| crystal | symmetry | system | observed | method | remark | calculated bandgap [eV] |
|---|---|---|---|---|---|---|
| KH2PO3Te | Cm | - | - | GW (G0W0 from PBE) | - | 5.3 |
| ordered Ga0.5Al0.5As | Ima2 | - | - | revPBE | - | 1.0 |
| RuNi3Ge4 | Pm | +3.6% [001] uniaxial strain | - | PW91 | - | 0.0 |
| Al6P5As | P3m1 | (0001) biaxial strain, ε = +1% | - | HSE06@PBE | - | 2.1 |
| La2Ag2Hf3O10 | I4/mmm | cell parameters taken from La2Ag2Ti3O10 | - | r2SCAN+rVV10 | - | 2.4 |
| Bi2O2BrI | P4mm | - | Bi2O2BrI (alloy, P4/nmm): band gap = 1.86 eV (optical absorption edge) | B3LYP | - | 2.8 |
| WMoSe3Te | - | ultrathin sheet, in-plane uniaxial ε = +0.75%, ⊥ shortest lattice translation | - | HSE06@PBE | - | 1.8 |
| SnVS4 | - | ultrathin sheet | - | r2SCAN+rVV10 | - | 0.0 |
| GeSi2 | Cm | pressure: 2 GPa | - | HSE | - | 1.0 |
| Sr2HfPbO6 | Fm-3m | - | - | LDA | - | 2.9 |
| Ca3SbN | Pm-3m | +2% [110] uniaxial strain, lateral dimensions fixed | - | HSE06@PBE | - | 1.3 |
| lead tin fluoride | C222_1 | starting from the C2221 structure, form 1 | PbSnF4 (fluorite, Fm-3m): band gap = 3.5 eV (quenched to room temperature) | r²SCAN | - | 3.5 |
| ZrTi4N5 | Immm | at 3 GPa | - | r2SCAN+rVV10 | - | 0.0 |
| ordered GeSe0.5Te0.5 | R-3m | pressure: 1 GPa | - | B3LYP | - | 1.1 |
| rock-salt LiCl | Fm-3m | - | band gap = 9.4 eV (rock salt, mostly low-temperature values) | GW (G0W0 from LDA) | - | 9.2 |
| α-Ta2C | P-3m1 | at 15 GPa | Ta2C (P-3m1) at ambient pressure: band gap = 0 eV (a metal, no gap) | SCAN | - | 0.0 |
| K2PtSeS | Pmmm | (001) biaxial strain, ε = -2.4% | - | PBE0@PBE | - | 2.8 |
| zinc-blende gallium arsenide | - | -0.8% [110] uniaxial strain | unstrained GaAs (F-43m): band gap = 1.42 eV (300 K, bulk) | r2SCAN0 | - | 1.9 |
| K4HgP2 | R-3m | - | - | HSE06@PBE | - | 1.5 |
| bismuth phosphate | Cmcm | (010) biaxial strain, ε = +1.5% | unstrained BiPO4 (phase not stated): band gap = 3.7 eV | HSE06@PBE | - | 5.2 |
| In2GaAlAs4 | Fmm2 | - | - | WC | doubtful: the gap is so narrow that the bands may be crossed or inverted | 0.0 |
| ordered Ge0.75Sn0.25 | C2/m | - | - | GGA-PBEsol | - | 0.0 |
| ordered MoS1.5Se0.5 | Pmm2 | - | MoS1.5Se0.5 (alloy, P63/mmc): optical gap = 1.79 eV (1 layer, photoluminescence) | HSE | - | 1.3 |
| ordered Hf0.5Zr0.5S2 | I-4m2 | - | - | GW (G0W0 from PBE) | - | 0.9 |